Calculated properties

We ran HSE06@PBE on a two-dimensional structure of WS2 (+3.2% uniaxial strain in its plane, at right angles to a shortest lattice vector) and found that its electron affinity is 3.8 eV. We ran PET-OMat-S (machine-learned potential) on hexagonal TaNbCo4 [P-6m2] and found that its volume is 13 Å³ per atom. When tetragonal Pb2HfO4 [I4/mmm] (at 4 GPa) is calculated with DFT-LDA, the volume is 15 Å³ per atom. We ran PW91 on trigonal Cu2InAlO4 [P-3m1] and found that its calculated band gap is 0.7 eV. When a sheet of SnSeTe is calculated with revPBE (remark: doubtful), the work function is 4.8 eV. We ran PBE+D3(BJ) on trigonal Zr2WMoS8 [P3m1] (at 2 GPa) (remark: doubtful) and found that its density of states within about 0.4 eV of the Fermi level is 0.162 states/eV per atom. Experimentally, La2Sb (I4/mmm) has a volume of 32.32 Å³/atom (diffraction). When La2Sb [I4/mmm] is calculated with MACE-MPA-0 (machine-learned potential), the volume is 33 Å³ per atom. When rhombohedral Li2TaNbO6 [R3] (+1.5% uniaxial strain along [1-100]) is calculated with GGA-PBEsol, the lattice constant a is 5.192 Å, the lattice constant c is 13.74 Å, the density is 6.010 g/cm³, the mean distance to the nearest neighbour is 1.932 Å, the shortest distance from Li to its first shell of neighbours is 2.038 Å and the longest distance from Li to its first shell of neighbours is 2.305 Å.